First-principles data

Crystal & Symmetry & Case & Theory & Remark & Result & experiment \\
\hline
AgAlNF & P3m1 & - & PET-MAD-S 1.6 (machine-learned potential) & doubtful: it includes the strain energy of another functional's geometry & formation energy -0.3 eV/atom & - \\
HfGeSi2O8 & I-4 & - & DFT-PBEsol & doubtful & hole mass (harmonic mean over directions) 1.255 m_e & - \\
CuO$_{2}$Sn & P4mm, no. 99 & - & PBE+D3(BJ) & doubtful: it relaxed to a cell whose proportions differ from the given one's by over 8% & volume 15 Å³/atom & - \\
ordered Hf$_{0.25}$Zr$_{0.75}$O$_{2}$ & P$\bar{4}$m2, no. 115 & +1.6% biaxial strain in the (001) plane, other dimensions held & PW91 & - & calculated band gap 3.8 eV & - \\
ordered InP$_{0.5}$As$_{0.5}$ & P$\bar{4}$m2, no. 115 & at 4 GPa & DFT-PBE & - & lattice constant a 4.203 Å; lattice constant c 5.942 Å; density 5.309 g/cm³; mean distance to the nearest neighbour 2.559 Å & - \\
GeO$_{6}$Si$_{2}$ & C2, no. 5 & - & DFT-PBE & - & shortest distance from Ge to its first shell of neighbours 1.745 Å; longest distance from Ge to its first shell of neighbours 1.747 Å & - \\
ordered W$_{0.5}$Mo$_{1.5}$N & C2/m, no. 12 & -2% biaxial strain in the (010) plane & SevenNet-l3i5 (machine-learned potential) & - & energy relative to the unstrained cell 13.37 meV/atom; mean in-plane stress, positive in tension -9.426 GPa & - \\
GeO$_{4}$Ti & P$\bar{4}$2$_{1}$m, no. 113 & - & DFT-PBEsol & - & volume 10 Å³/atom & - \\
Mo$_{2}$W & P$\bar{3}$m1, no. 164 & +3.6% biaxial strain in the (0001) plane & DFT (r2SCAN) & - & volume 16 Å³/atom & - \\
ScGaO3 & R32 & - & revPBE & without LO-TO splitting & highest zone-center phonon 617 cm-1 & - \\
As$_{2}$MgO$_{7}$Zn & C2/m, no. 12 & C2 order with 67% unlike pairs & PBEsol+D3 & - & electron effective mass 0.34 m_e & - \\
CsCl-type YZn & - & +1% biaxial strain in the (111) plane & DFT (r2SCAN) & - & lowest optical phonon at the zone centre (negative if imaginary) 140.6 cm⁻¹ & - \\
As$_{2}$CdO$_{6}$ & P$\bar{3}$1m, no. 162 & -0.75% biaxial strain in the (0001) plane & DFT-PBEsol & - & volume 11 Å³/atom & unstrained As2CdO6 (P-31m): volume 10.91 Å³/atom (293 K, diffraction) \\
Sc2O3 & R-3 & - & hybrid DFT (HSE06) & - & calculated band gap 5.9 eV & Sc2O3 (bixbyite, Ia-3): band gap 6.3 eV \\
ordered Si$_{1.5}$Ge$_{1.5}$N$_{4}$ & Cc, no. 9 & +1.8% shear strain between [001] and [010] & DFT-PBEsol & - & energy relative to the unstrained cell 1.227 meV/atom; shear stress 1.910 GPa & - \\
KSrNbPO6 & F-43m & - & DFT (r2SCAN) & - & density of states within about 0.2 eV of the Fermi level 0.413 states/eV per atom & - \\
CoCuPtTi & P4mm, no. 99 & - & DFT-PBEsol & - & density 11.69 g/cm³; mean distance to the nearest neighbour 2.499 Å; lattice constant a 3.097 Å; lattice constant c 5.412 Å; mean distance from the Pt site to its 13 nearest neighbours 2.745 Å & - \\
ordered W$_{0.5}$Mo$_{0.5}$S$_{0.75}$Se$_{1.25}$ & P3m1, no. 156 & -2% biaxial strain in the (0001) plane & DFT (LDA) & - & hole mass (harmonic mean over directions) 1.104 m_e & - \\
CoNiSi$_{4}$ & P4/mmm, no. 123 & -0.75% uniaxial strain along [100] & DFT-PBE & - & lattice constant c 5.392 Å; density 4.913 g/cm³; mean distance to the nearest neighbour 2.319 Å; shortest distance from Si to its first shell of neighbours 2.312 Å; longest distance from Si to its first shell of neighbours 2.752 Å; mean transverse strain 0.222 % & - \\
FeNi$_{2}$Pt & P2/m, no. 10 & - & DFT-PBEsol & - & magnetic moment 1.1 μB/atom & - \\
CuO$_{2}$Zn & P4mm, no. 99 & - & DFT (LDA) & - & density of states within about 0.2 eV of the Fermi level 0.233 states/eV per atom; mean Fermi velocity 5.201 10⁵ m/s & - \\
Ge3Sn3N8 & R-3m & +2% biaxial strain in the (11-20) plane & DFT-PBEsol & - & lattice constant a 6.200 Å; lattice constant c 15.26 Å; density 6.829 g/cm³; mean distance to the nearest neighbour 1.999 Å; shortest distance from N to its first shell of neighbours 1.907 Å; longest distance from N to its first shell of neighbours 2.193 Å & - \\
MoS$_{6}$W$_{2}$ & - & 2D sheet, +1.2% uniaxial strain along a shortest lattice vector & PET-OMat-S (machine-learned potential) & - & energy relative to the unstrained cell 1.617 meV/atom; uniaxial stress, positive in tension 1.429 N/m & - \\
AlBN$_{2}$ & P3m1, no. 156 & -0.8% biaxial strain in the (0001) plane & SevenNet-l3i5 (machine-learned potential) & - & volume 8 Å³/atom & - \\
NbO$_{8}$Zr$_{3}$ & R$\bar{3}$m, no. 166 & at 2.5 GPa & DFT (LDA) & doubtful: the average over energy may be far from the value at the Fermi level itself, and can even change the other way & density of states within about 0.4 eV of the Fermi level 0.319 states/eV per atom & - \\
CdMgO$_{6}$Zn$_{4}$ & P2/m, no. 10 & -1.6% biaxial strain in the (001) plane & DFT (r2SCAN) & - & lattice constant a 5.272 Å; lattice constant b 3.019 Å; lattice constant c 7.614 Å; density 6.772 g/cm³; mean distance to the nearest neighbour 2.124 Å; shortest distance from Mg to its first shell of neighbours 2.135 Å & - \\
Cd$_{6}$S$_{5}$Se & P3m1, no. 156 & - & DFT-PBE & - & electron effective mass 0.11 m_e & - \\
As$_{2}$CaPd$_{2}$ & I4/mmm, no. 139 & -4.5% biaxial strain in the (001) plane, other dimensions held & rSCAN & - & calculated band gap 0.0 eV & unstrained As2CaPd2 (ThCr2Si2 type, collapsed tetragonal, I4/mmm): band gap 0 eV (a metal, no gap) \\
Ge2Si3 & C2/m & +1% biaxial strain in the (001) plane & HSE06@PBE & - & calculated band gap 0.9 eV & - \\
MoSSe & P-6m2 & +1% uniaxial strain along [11-20] & HSE06@PBE & - & calculated smallest direct gap 1.360 eV & - \\
CoFe & Cmmm & at 8 GPa & DFT-PBEsol & - & lattice constant a 2.745 Å; lattice constant b 3.929 Å; lattice constant c 3.899 Å; density 9.065 g/cm³; mean distance to the nearest neighbour 2.384 Å; shortest distance from Fe to its first shell of neighbours 2.384 Å & CoFe (phase not stated) at ambient pressure: density 8031 kg/m³, or 8.031 g/cm³ \\
NaLi7O4 & Cm & +0.5% biaxial strain in the (010) plane & revTPSS & - & electron effective mass 0.61 m_e & - \\